First-principles data

* Ta2AsP (Imm2): PBEsol volume per atom 16.2 Å3/atom
* GeTi2O6 (C2): PBEsol volume per atom 17.1 Å3/atom
* alpha-PbO2-type stannic oxide (Pbcn): PBE volume per atom 12.4 Å3/atom; vs observed: SnO2 (P42/mnm): volume = 11.92 Å³/atom (diffraction)
* RuIrNiSi6 (Imm2): PBEsol volume per atom 14.3 Å3/atom
* Hf3Ge4Si2 (C222): PBEsol volume per atom 16.8 Å3/atom
* PtPd2 (I4/mmm): PBE volume per atom 15.4 Å3/atom
* AlCo (P-6m2): MEAM (force field) volume per atom 13.1 Å3/atom
* Al4SiO8 (C2/m): SevenNet-0 (machine-learned potential) volume per atom 9.8 Å3/atom
* Ru8Ge2BP (I4mm): PET-OMat-S (machine-learned potential) volume per atom 13.8 Å3/atom
* CaTaO3 (Pm-3m): PBEsol volume per atom 12.7 Å3/atom
* Ba4HfZr3S12 (P-1): PBEsol volume per atom 24.2 Å3/atom
* Bi4Se4I3Br (Pm): rev-vdW-DF2 volume per atom 33.4 Å3/atom
* CdInAlO4 (R3m): MACE-MPA-0 (machine-learned potential) volume per atom 12.7 Å3/atom
* SiGe (Iba2): LDA volume per atom 18.8 Å3/atom
* AlInPAs (Cm): PET-OMAD-S (machine-learned potential) volume per atom 24.0 Å3/atom
* InGaSSe (R3m): PBE+D3 volume per atom 26.0 Å3/atom
* silicon carbide (SiC) (Cm): Tersoff (force field) volume per atom 10.6 Å3/atom; vs observed: SiC (R3m): volume = 10.33 Å³/atom (diffraction)
* GeSi5 (P2_1/m): GFN1-xTB (tight binding) volume per atom 22.4 Å3/atom
* PdNiSi2 (Pmn21): MACE-MPA-0 (machine-learned potential) volume per atom 13.5 Å3/atom
* Ga5P2As3 (Imm2): PBE+D3(BJ) volume per atom 22.0 Å3/atom
* Al5InAs2P4 (P1): PBEsol volume per atom 22.0 Å3/atom
* Nb2GaC (P63/mmc): LDA volume per atom 13.8 Å3/atom
* SnGeSi4 (Imm2): PET-OMAD-S (machine-learned potential) volume per atom 22.5 Å3/atom
* Na6O2BrCl (Fm-3m): PET-MAD-S 1.6 (machine-learned potential) volume per atom 18.2 Å3/atom